How well do first-principles methods describe C12H22Co5O14 (P-1)?

### Volume
| source | value | notes |
|---|---|---|
| r²SCAN+rVV10 | 8.81 Å³/atom | calculated |
| experiment | 9.26 Å³/atom | 293 K, diffraction |